{"formula": "BaSrCl4", "sg": "P4/mmm, No. 123", "xc": "PET-OMAD-S (machine-learned potential)", "bulk modulus [GPa]": 36}
{"formula": "ferroelectric LiNbO3", "sg": "R3c, No. 161", "xc": "PBEsol", "bulk modulus [GPa]": 116, "observed": "bulk modulus = 112 GPa"}
{"formula": "CoNiSn2", "sg": "P4/mmm", "xc": "PET-OMat-S (machine-learned potential)", "bulk modulus [GPa]": 105}
{"formula": "cubic ReO3", "case": "at p = 10 GPa", "xc": "PBEsol", "bulk modulus [GPa]": 304, "observed": "ReO3 (Pm-3m) at ambient pressure: bulk modulus = 211 GPa (from measured elastic constants)"}
{"formula": "TiAgAl2", "sg": "P-6m2, No. 187", "xc": "EAM (force field)", "remark": "doubtful: it relaxed to a cell whose proportions differ from the given one's by over 8%", "bulk modulus [GPa]": 87}
{"formula": "TiCuAl", "sg": "F-43m, No. 216", "xc": "PBEsol", "bulk modulus [GPa]": 120}
{"formula": "NbAsP", "sg": "Cm", "xc": "PET-OMAD-S (machine-learned potential)", "bulk modulus [GPa]": 135}
{"formula": "InAl2NAs2", "sg": "I-4m2", "xc": "PET-OMat-S+D3(BJ) (machine-learned potential)", "bulk modulus [GPa]": 86}
{"formula": "kotulskite (PdTe)", "sg": "P63/mmc", "xc": "r2SCAN", "bulk modulus [GPa]": 104}
{"formula": "LiMgPdCd", "sg": "F-43m", "xc": "PBE", "bulk modulus [GPa]": 66}
{"formula": "WGeV", "sg": "I4mm, No. 107", "xc": "PBEsol", "bulk modulus [GPa]": 223}
{"formula": "HfTiB2", "sg": "P4/mmm, No. 123", "xc": "r2SCAN", "bulk modulus [GPa]": 173}
{"formula": "4H-Au", "xc": "EAM (force field)", "bulk modulus [GPa]": 166, "observed": "Au (fcc, Fm-3m): bulk modulus = 180 GPa"}
{"formula": "K4HBr3", "sg": "Pm-3m, No. 221", "xc": "PBEsol", "bulk modulus [GPa]": 15}
{"formula": "Zr4CN3", "sg": "Pm-3m", "xc": "PBEsol", "bulk modulus [GPa]": 262}
{"formula": "c-BP", "case": "-3% uniaxial deformation along [111]", "xc": "PBEsol", "bulk modulus [GPa]": 185, "observed": "unstrained BP (zinc blende, F-43m): bulk modulus = 173 GPa (elastic measurements)"}